Calculations on HfSn2Te6 (C2/m) (-0.5% uniaxial strain along [001]) with HSE06+D3(BJ) yield a calculated energy gap of 0.00 eV.

With HSE06+D3(BJ), we obtain for C4H6N4O3Se2 (P-1) a calculated energy gap of 4.23 eV.

With r2SCAN meta-GGA, we obtain for GeSi4C5 (P3m1) (in the SnSi4C5 lattice) a calculated energy gap of 2.04 eV.

With r2SCAN+SOC, we obtain for kagome iron monogermanide (ε_[0001] = -3%, uniaxial) a calculated energy gap of 0.00 eV. When unstrained FeGe (hexagonal kagome (CoSn type), P6/mmm) is measured, the band gap is 0 eV (metallic, no gap).